DFT results

compound  symmetry  system  experimental value  theory  remark  result
BaPdSiGe2  I4mm  +2.25% biaxial strain in the (001) plane  -  r2SCAN  -  unit-cell parameter a 4.647 Å; unit-cell edge length c 10.02 Å; mass density 6.402 g cm⁻³; ⟨dNN⟩ 2.714 Å; minimum distance from Ge to its nearest neighbors 2.581 Å; longest Ge–neighbour distance in the first coordination sphere 2.705 Å
triclinic In₇N₃Sb₂As₂  P1, #1  at 0.5 GPa  -  r2SCAN  -  unit-cell parameter a 6.961 Å; b-axis length 6.975 Å; unit-cell edge length c 6.999 Å; mass density 6.344 g cm⁻³; ⟨dNN⟩ 2.368 Å; minimum distance from In to its nearest neighbors 2.203 Å
orthorhombic TiTa₃B₄ (titanium tantalum boride)  Pmm2, #25  uniaxial [001] strain of +2.4%  -  r2SCAN  -  unit-cell parameter a 3.112 Å; b-axis length 3.254 Å; unit-cell edge length c 8.871 Å; mass density 11.72 g cm⁻³; ⟨dNN⟩ 2.119 Å; minimum distance from Ta to its nearest neighbors 2.387 Å
cubic Sr₂RuAlO₆ (strontium ruthenium aluminum oxide)  Fm3̄m, #225  -  -  r2SCAN  not the ground state  unit-cell parameter a 7.707 Å; mass density 5.793 g cm⁻³; ⟨dNN⟩ 2.072 Å
InGa3Al4N8  P3m1  +1.5% uniaxial strain along [0001]  -  HSE06  -  unit-cell parameter a 3.172 Å; unit-cell edge length c 21.03 Å; mass density 4.930 g cm⁻³; ⟨dNN⟩ 1.924 Å; minimum distance from Al to its nearest neighbors 1.881 Å; longest Al–neighbour distance in the first coordination sphere 1.925 Å
scheelite-type CaMoO₄  -  -  a = 5.226, c = 11.43 Å (scheelite, 298 K, X-ray diffraction), density = 4.256 g/cm³ (powellite, tetragonal, X-ray)  HSE06  -  unit-cell parameter a 5.247 Å; unit-cell edge length c 11.46 Å; mass density 4.210 g cm⁻³; ⟨dNN⟩ 1.881 Å; minimum distance from Ca to its nearest neighbors 2.462 Å; longest Ca–neighbour distance in the first coordination sphere 2.491 Å
tetragonal Na₃GaI₄ (sodium gallium iodide)  I4/mmm, #139  uniaxial [110] strain of -3%  -  HSE06  -  unit-cell parameter a 6.490 Å; unit-cell edge length c 13.10 Å; mass density 3.894 g cm⁻³; ⟨dNN⟩ 3.236 Å; minimum distance from Na to its nearest neighbors 3.221 Å; longest Na–neighbour distance in the first coordination sphere 3.275 Å
trigonal SnHfMoS₆ (tin hafnium molybdenum sulfide)  P3m1, #156  -  -  r2SCAN+rVV10  -  unit-cell parameter a 3.526 Å; unit-cell edge length c 17.58 Å; mass density 5.134 g cm⁻³; ⟨dNN⟩ 2.508 Å; minimum distance from Hf to its nearest neighbors 2.519 Å; longest Hf–neighbour distance in the first coordination sphere 2.519 Å
triclinic Cd₂SnPbP₃Sb  P1, #1  -  -  r2SCAN  -  unit-cell parameter a 6.097 Å; b-axis length 6.160 Å; unit-cell edge length c 7.418 Å; mass density 5.591 g cm⁻³; ⟨dNN⟩ 2.591 Å
orthorhombic LaLuO₃  -  -  -  HSE06  -  unit-cell parameter a 6.011 Å; b-axis length 8.397 Å; unit-cell edge length c 5.810 Å; mass density 8.197 g cm⁻³; ⟨dNN⟩ 2.242 Å
tetragonal Ta₂WGe₂ (tantalum tungsten germanide)  P4/mbm, #127  under biaxial strain of -1.5% in the (001) plane  -  r2SCAN  -  unit-cell parameter a 6.585 Å; unit-cell edge length c 3.651 Å; mass density 14.50 g cm⁻³; ⟨dNN⟩ 2.567 Å; minimum distance from W to its nearest neighbors 2.558 Å; longest W–neighbour distance in the first coordination sphere 2.558 Å
L12 TiPt₃  Pm3̄m, #221  -  a = 3.89 Å (L1_2)  r2SCAN  -  unit-cell parameter a 3.925 Å; mass density 17.39 g cm⁻³; ⟨dNN⟩ 2.775 Å; minimum distance from Pt to its nearest neighbors 2.775 Å; longest Pt–neighbour distance in the first coordination sphere 2.775 Å
triclinic ordered PbSn₂ZnSe₀.₅S₃.₅  P1, #1  -  -  r2SCAN  -  unit-cell parameter a 7.944 Å; b-axis length 7.945 Å; unit-cell edge length c 8.014 Å; mass density 5.303 g cm⁻³; ⟨dNN⟩ 2.497 Å; minimum distance from Zn to its nearest neighbors 2.310 Å
WNi3  P63/mmc  -  -  r2SCAN  -  unit-cell parameter a 5.038 Å; unit-cell edge length c 4.241 Å; mass density 12.82 g cm⁻³; ⟨dNN⟩ 2.511 Å; minimum distance from Ni to its nearest neighbors 2.509 Å; longest Ni–neighbour distance in the first coordination sphere 2.575 Å
HgCl2  Pnma  +1.5% biaxial strain in the (100) plane  HgCl2 (Pnma): a = 12.776, b = 5.986, c = 4.333 Å (on the paper's own axes); unstrained HgCl2 (Pnma): density = 5.44 g/cm³ (293 to 298 K)  HSE06+D3  -  unit-cell parameter a 12.77 Å; unit-cell edge length c 4.494 Å; mass density 5.015 g cm⁻³; ⟨dNN⟩ 2.291 Å; minimum distance from Hg to its nearest neighbors 2.289 Å; longest Hg–neighbour distance in the first coordination sphere 2.294 Å
monoclinic CaSeO₃  P2₁/c, #14  -  -  r2SCAN  -  unit-cell parameter a 6.401 Å; b-axis length 6.809 Å; unit-cell edge length c 8.191 Å; mass density 3.898 g cm⁻³; ⟨dNN⟩ 1.840 Å; lattice parameter β (conventional cell) 127.1 deg